SnGeSeTe [R3m]; GGA-PBEsol; lattice constant a 4.182 angstrom; c lattice constant 20.87 angstrom; density 6.270 g/cm³; mean nearest-neighbor separation 2.858 angstrom
monoclinic hafnium dioxide [P21/c], -2% uniaxial strain parallel to [010]; GGA-PBE; lattice constant a 5.202 angstrom; unit-cell edge length b 5.104 angstrom; c lattice constant 5.393 angstrom; density 9.912 g/cm³; mean nearest-neighbor separation 2.077 angstrom; shortest center-to-vertex distance in the O coordination polyhedron 2.042 angstrom [experimental value: HfO2 (P21/c): a = 5.117, b = 5.175, c = 5.291 Å (on the paper's own axes); unstrained HfO2 (monoclinic, P21/c): density = 10.3 g/cm³ (powder)]
MgCd2O3 [P-3m1], +2% biaxial strain in the (0001) plane; GGA-PBE; lattice constant a 3.307 angstrom; c lattice constant 7.986 angstrom; density 6.523 g/cm³; mean nearest-neighbor separation 2.296 angstrom; shortest center-to-vertex distance in the Cd coordination polyhedron 2.374 angstrom; maximum first-shell Cd–neighbour separation r_max 2.400 angstrom
Au4PbSnP4 [Amm2], under biaxial strain of -1.5% in the (001) plane; GGA-PBE; lattice constant a 11.15 angstrom; unit-cell edge length b 3.234 angstrom; c lattice constant 11.60 angstrom; density 9.827 g/cm³; mean nearest-neighbor separation 2.400 angstrom; shortest center-to-vertex distance in the Pb coordination polyhedron 2.928 angstrom
Hf10CoBi4Sb [I422]; GGA-PBE; lattice constant a 11.21 angstrom; c lattice constant 5.586 angstrom
CsMnGeO4 [Pna21]; PBE+U; lattice constant a 9.364 angstrom; unit-cell edge length b 10.01 angstrom; c lattice constant 5.298 angstrom
TaW3S6Te2 [P3m1], +1.5% uniaxial strain parallel to [1-100]; PBE+D3(BJ); lattice constant a 3.264 angstrom; c lattice constant 25.21 angstrom; density 8.508 g/cm³; mean nearest-neighbor separation 2.480 angstrom; shortest center-to-vertex distance in the S coordination polyhedron 2.405 angstrom; maximum first-shell S–neighbour separation r_max 2.441 angstrom
HfTaTi2Si4 [Pmmm]; GGA-PBEsol; lattice constant a 3.620 angstrom; unit-cell edge length b 4.435 angstrom; c lattice constant 7.577 angstrom; density 7.747 g/cm³; mean nearest-neighbor separation 2.607 angstrom; shortest center-to-vertex distance in the Ta coordination polyhedron 2.621 angstrom
Ta2NbSi6 [C222]; r²SCAN; lattice constant a 4.786 angstrom; unit-cell edge length b 8.290 angstrom; c lattice constant 6.563 angstrom; density 7.951 g/cm³; mean nearest-neighbor separation 2.568 angstrom; shortest center-to-vertex distance in the Ta coordination polyhedron 2.604 angstrom
Cd2AsI, 2D form; GGA-PBE; lattice constant a 4.555 angstrom; mean nearest-neighbor separation 2.713 angstrom; separation of the outermost nuclei along the surface normal 4.184 angstrom
potassium aurate(III) [Cmcm], -1% uniaxial strain parallel to [001]; GGA-PBE; lattice constant a 4.526 angstrom; unit-cell edge length b 12.06 angstrom; c lattice constant 6.011 angstrom; density 5.427 g/cm³; mean nearest-neighbor separation 2.195 angstrom; shortest center-to-vertex distance in the K coordination polyhedron 2.713 angstrom [experimental value: unstrained KAuO2 (Pmmm): density = 7.06 g/cm³ (X-ray powder diffraction)]
Cd5ZnS5Se [P3m1], pressurized to 0.5 GPa; r²SCAN; lattice constant a 4.110 angstrom; c lattice constant 20.30 angstrom; density 4.845 g/cm³; mean nearest-neighbor separation 2.509 angstrom
TaNbC2 [P4/mmm]; GGA-PBE; lattice constant a 3.168 angstrom; c lattice constant 4.481 angstrom; density 11.00 g/cm³; mean nearest-neighbor separation 2.240 angstrom
In3Ga2Al3N8 [P3m1]; GGA-PBE; lattice constant a 3.312 angstrom; c lattice constant 21.71 angstrom; density 5.452 g/cm³; mean nearest-neighbor separation 1.975 angstrom; shortest center-to-vertex distance in the Al coordination polyhedron 1.880 angstrom; maximum first-shell Al–neighbour separation r_max 1.991 angstrom
CrCuSeTe [P3m1], +1.6% uniaxial strain parallel to [0001]; GGA-PBEsol; lattice constant a 3.856 angstrom; c lattice constant 5.827 angstrom; density 7.127 g/cm³; mean nearest-neighbor separation 2.629 angstrom; shortest center-to-vertex distance in the Te coordination polyhedron 2.710 angstrom; maximum first-shell Te–neighbour separation r_max 2.717 angstrom
BaSrTi2O6 [Amm2]; GGA-PBEsol; lattice constant a 7.846 angstrom; unit-cell edge length b 5.588 angstrom; c lattice constant 5.601 angstrom; density 5.635 g/cm³; mean nearest-neighbor separation 2.063 angstrom; shortest center-to-vertex distance in the Ba coordination polyhedron 2.745 angstrom
AlB7N8 [Imm2], pressurized to 3 GPa; PBE+D3(BJ); lattice constant a 2.569 angstrom; unit-cell edge length b 24.28 angstrom; c lattice constant 4.519 angstrom; density 2.529 g/cm³; mean nearest-neighbor separation 1.473 angstrom; shortest center-to-vertex distance in the B coordination polyhedron 1.328 angstrom
Hf3Ti5Si8 [Pmm2], at 5 GPa; r²SCAN; lattice constant a 3.630 angstrom; unit-cell edge length b 7.442 angstrom; c lattice constant 9.038 angstrom; density 6.797 g/cm³; mean nearest-neighbor separation 2.589 angstrom; shortest center-to-vertex distance in the Hf coordination polyhedron 2.689 angstrom
TiBiI [P3m1], at 1 GPa; r²SCAN+rVV10; lattice constant a 3.581 angstrom; c lattice constant 7.416 angstrom; density 7.739 g/cm³; mean nearest-neighbor separation 2.817 angstrom; mean bond length between the Bi site and its 3 nearest neighbours 2.960 angstrom
CaTiB4C4 [P4/m]; GGA-PBEsol; lattice constant a 5.282 angstrom; c lattice constant 3.249 angstrom; density 3.283 g/cm³; mean nearest-neighbor separation 1.714 angstrom; shortest center-to-vertex distance in the C coordination polyhedron 1.502 angstrom; maximum first-shell C–neighbour separation r_max 1.627 angstrom
LiLaTiO4 [P4/nmm], -0.75% biaxial strain in the (001) plane; GGA-PBE; lattice constant a 3.739 angstrom; c lattice constant 12.49 angstrom; density 4.899 g/cm³; mean nearest-neighbor separation 2.036 angstrom; shortest center-to-vertex distance in the La coordination polyhedron 2.384 angstrom; maximum first-shell La–neighbour separation r_max 2.697 angstrom [experimental value: unstrained LiLaTiO4 (P4/nmm): a = 3.772, c = 12.083 Å (diffraction)]
Cs2AgBiCl6 double perovskite [Fm-3m], -1.2% biaxial strain in the (111) plane; r²SCAN; lattice constant a 10.77 angstrom; density 4.232 g/cm³; mean nearest-neighbor separation 2.903 angstrom; shortest center-to-vertex distance in the Cl coordination polyhedron 2.682 angstrom; maximum first-shell Cl–neighbour separation r_max 2.702 angstrom; relative change in the (111) interplanar spacing 1.373 % [experimental value: unstrained Cs2AgBiCl6 (Fm-3m): a = 10.775 Å (powder X-ray diffraction at room temperature)]
silver plumbite [C2/c]; r²SCAN; lattice constant a 8.671 angstrom; unit-cell edge length b 8.897 angstrom; c lattice constant 6.089 angstrom; density 8.547 g/cm³; mean nearest-neighbor separation 2.124 angstrom; β (conventional cell) 131.2 degrees [experimental value: b = 8.704 Å (crystal structure refinement, on the paper's own axes)]
TaNbO5 [P21/m]; GGA-PBE; lattice constant a 3.950 angstrom; unit-cell edge length b 3.856 angstrom; c lattice constant 13.07 angstrom; density 5.905 g/cm³; mean nearest-neighbor separation 1.888 angstrom; β (conventional cell) 90.06 degrees